Computed values

Rb2LiCrI6 [P-3m1, no. 164], -1.5% (0001) biaxial strain
functional: hybrid DFT (HSE06)
maximum local spin moment: 3.157 μB

MnRuRhGe [F-43m, no. 216], -2% (001) biaxial strain
functional: DFT (PBEsol)
M_orb for the most magnetic atomic species: 0.032 μB
ΔE vs. the undeformed cell: 10.08 meV/atom
mean in-plane stress σ∥ (positive = tensile): -6.086 GPa

InB2NAs2 [P3m1, no. 156]
functional: DFT (PBEsol)
average DOS within approximately ±0.4 eV of the Fermi level: 0.184 states/eV per atom

C2H4N2S2 [P21/c]
functional: HSE06+D3
lattice constant a: 3.986 Å
cell length b: 7.835 Å
unit-cell parameter c: 8.403 Å
volumetric mass density: 1.596 g/cm^3
⟨dNN⟩: 1.175 Å
angle β between the conventional lattice vectors a and c: 107.6 deg

EuGe3 [P63/mmc]
functional: DFT (r2SCAN)
average DOS within approximately ±0.2 eV of the Fermi level: 0.493 states/eV per atom
spin polarisation in the vicinity of the Fermi level: 29.94 %
maximum local spin moment: 6.461 μB

ZrNbO4 [R-3m, no. 166]
functional: LAK
volume: 11.1 Å3/atom

Li2SnTe3 [Imm2]
functional: TM
electron effective mass m*: 0.27 m0

W2NbS2Se2Te2 [P3m1, no. 156]
functional: HSE06+D3(BJ)
remark: doubtful: it includes the strain energy of another functional's geometry
formation energy: -0.61 eV atom⁻¹

Fe2Co2Cu5Au3 [Cm, no. 8]
functional: DFT (r2SCAN)
net spin moment: 0.83 μ_B/atom

FeCoNi3 [R3m, no. 160]
functional: PET-OMat-S (machine-learned potential)
remark: without LO-TO splitting
highest-frequency Γ mode without LO–TO splitting: 290 cm⁻¹

VCo2 [Immm, no. 71], in the VPt2 lattice
functional: DFT (r2SCAN)
remark: doubtful
net spin moment: 0.55 μ_B/atom

Sc4NbGa3 [I4/mmm, no. 139]
functional: MACE-MPA-0 (machine-learned potential)
remark: without LO-TO splitting
highest-frequency Γ mode without LO–TO splitting: 233 cm⁻¹

ordered InAl0.5Ga0.5Se3 [R3m, no. 160], ε_[11-20] = -0.75%, uniaxial
functional: PET-MAD-S 1.6+D3(BJ) (machine-learned potential)
ΔE vs. the undeformed cell: 0.371 meV/atom
axial stress under uniaxial loading (tensile positive): -0.625 GPa

Mg2ScIn3 [Cmmm, no. 65]
functional: MACE-MPA-0 (machine-learned potential)
lowest ω_opt(Γ) (< 0 if imaginary): 76.20 cm⁻¹

Ag9Cu [C2/m, no. 12], at p = 16 GPa
functional: DFT (r2SCAN)
computed band gap Eg: 0.00 eV

Mn5Ga [Cmmm, no. 65]
functional: optB86b-vdW
remark: doubtful: it includes the strain energy of another functional's geometry
formation energy: -0.06 eV atom⁻¹

C26H12S8 [P-1, no. 2], at p = 2 GPa
functional: vdW-DF
remark: doubtful
directional harmonic mean hole mass ⟨1/mh*⟩⁻¹: 0.893 m0

Au2Sn3Pb [P-4m2, no. 115]
functional: hybrid DFT (HSE06)
computed band gap Eg: 0.00 eV

Mg2Ga2O5 [P63/mmc]
functional: DFT (r2SCAN)
R(589 nm): 9.339 %
real refractive index (589 nm): 1.880
extinction coefficient at 589 nm: 0.000
real refractive index (193 nm): 2.028
extinction coefficient at 193 nm: 0.318

AgCu2Sn5 [Cm]
functional: hybrid DFT (HSE06)
volume: 22.1 Å3/atom

Nb6MoRu [Fmmm, no. 69]
functional: MS-PBEl
average DOS within approximately ±0.4 eV of the Fermi level: 0.714 states/eV per atom

MgNi4Sb2 [R-3m, no. 166]
functional: DFT (r2SCAN)
volume: 16.0 Å3/atom

layered perovskite Sr2RuO4 [I4/mmm]
functional: DFT (PBEsol)
volume: 13.3 Å3/atom
measured: volume 13.60 Å³/atom (diffraction)

Zn2SnHfO6 [R3, no. 146]
functional: vdW-DF
electron effective mass m*: 0.28 m0